Task: estimate the GGA-PBEsol result for Ga4SbAs2P in P-42m.
Answer: bulk modulus B 67 GPa

Task: estimate the GGA-PBE result for tetragonal Hg2ZnCdTe4 in I-42m, No. 121.
Answer: bulk modulus B 43 GPa

Task: estimate the HSE06@PBE result for a 2D form of 1T-tin(IV) selenide (2-layer-thick film).
Answer: theoretical energy gap 1.25 eV
As measured, bulk SnSe2 (CdI2 type (C6), P-3m1) has a band gap of 1.0 eV (indirect).

Task: estimate the GGA-PBEsol result for AlH3 in Pnnm.
Answer: a-axis length 5.412 Å, cell parameter along the b axis 7.331 Å and lattice constant c 5.735 Å
In the lab, it shows a = 5.381, b = 7.356, c = 5.775 Å (synchrotron X-ray powder diffraction, on the paper's own axes).

Q: What does PW91 give for Hf7ZrC8 in P4/mmm (remark: doubtful: it includes the strain energy of another functional's geometry)?
A: The formation enthalpy is -1.01 eV per atom.

Task: estimate the r2SCAN+D3(BJ) result for monoclinic Hf2Sn2S3Te3Se2 in Pm, No. 6.
Answer: average bond length from Se to its 3 closest atoms 2.697 Å and average bond length from Te to its 3 closest atoms 2.909 Å

Task: estimate the GGA-PBEsol result for a (100)-oriented surface of tetragonal MgHg2 in I4/mmm, No. 139 (t_film = 9.8 Å) (remark: doubtful).
Answer: density of states N(E) averaged over approximately E_F ± 0.2 eV 0.435 states/eV per atom

Task: estimate the GGA-PBE result for a (001)-oriented surface of orthorhombic Ta3Ge4Si2 in C222, No. 21 (t_film = 20.0 Å) (remark: doubtful: it includes the strain energy of another functional's geometry).
Answer: E_surf 1.66 J/m2

Task: estimate the GGA-PBE result for the (001) surface of baddeleyite-type NbNO in P21/c (10.3 Å film).
Answer: mean nearest-neighbor separation 1.939 Å, slab thickness between the outermost nuclei 9.894 Å and shortest interatomic contact 1.855 Å

Task: estimate the r²SCAN result for a (11-20)-oriented surface of rhombohedral yttrium orthoaluminate in R-3c, No. 167 (t_film = 8.0 Å).
Answer: E_surf 1.51 J/m2

Q: What does vdW-DF-C09 give for the (100) surface of RuCuAl4 in I422 (5.9 Å film) (remark: doubtful: it includes the strain energy of another functional's geometry)?
A: The E_surf is 2.07 J/m2.

Task: estimate the PBE+D3(BJ) result for a 2D form of alpha-stannous oxide (2-layer-thick film).
Answer: electron affinity 3.49 eV
Measurements on SnO (P4/nmm) find an electron affinity of 3.8 eV (printed film about 4 nm thick, UPS).

Task: estimate the GGA-PBE result for the neutral point defect V_Ti (next to 6 N) in tetragonal Ti3HfCN3 in P4/mmm, No. 123 (32-atom host supercell).
Answer: density of states N(E) averaged over approximately E_F ± 0.4 eV 0.339 states/eV per atom

Task: estimate the LDA result for a (100) slab of ruthenium monophosphide (about 8 Å thick, with antimony in place of the outermost phosphorus).
Answer: density of states N(E) averaged over approximately E_F ± 0.2 eV 0.766 states/eV per atom

Task: estimate the HSE06@PBE result for α-gallium(III) oxide in R-3c, No. 167.
Answer: theoretical energy gap 4.42 eV
Experimentally, Ga2O3 (R-3c) has a band gap of 5.1 eV (α, corundum).

Q: What does rVV10 give for a 2D form of rhombohedral thallous oxide in R-3m, No. 166 (1-layer)?
A: The conduction-band effective mass is 0.14 m₀.

Task: estimate the r²SCAN result for δ-TaNi3.
Answer: theoretical energy gap 0.00 eV

Task: estimate the GGA-PBE result for the point defect S_As (site 1 of 2) in triclinic Al3P2As in P1, No. 1 (1 in every 4 substituted).
Answer: a-axis length 3.922 Å, cell parameter along the b axis 6.856 Å, lattice constant c 10.34 Å, ⟨d⟩ from the doped site to its 4 NNs 2.448 Å and relative change in volume per atom -1.552 %

Task: estimate the AM05 result for a (11-20)-oriented surface of hexagonal cesium magnesium trichloride (t_film = 7.4 Å) (remark: doubtful: it includes the strain energy of another functional's geometry).
Answer: E_surf 0.14 J/m2

Task: estimate the PET-OMat-S+D3(BJ) (machine-learned potential) result for the point defect Pb_Cu in chalcopyrite copper indium sulfide in I-42d, No. 122 (1 in every 8 substituted).
Answer: substitutional energy 1.24 eV

Task: estimate the GGA-PBE result for the (11-20) surface of Al2CS in R3m (13.8 Å film).
Answer: E_surf 1.13 J/m2

Task: estimate the MACE-MPA-0+D3(BJ) (machine-learned potential) result for monoclinic silver diphosphide in P21/c, No. 14.
Answer: formation enthalpy -0.02 eV per atom
In the lab, it shows a formation enthalpy of -10.7 kcal/mol (298 K).

Task: estimate the GGA-PBE result for a neutral Sc vacancy (site 3 of 3) in Sc3AlInN5 in Cm (30-atom cell) (remark: doubtful: the moment doesn't fit the electron count, so bands are partly filled on this k-mesh).
Answer: cell spin magnetic moment 1.122 Bohr magnetons and maximum local spin moment 0.118 Bohr magnetons

Task: estimate the GGA-PBEsol result for tetragonal HfZr3O8 in I-42m, No. 121 (remark: doubtful).
Answer: m_h* (harmonic average over directions) 1.567 m₀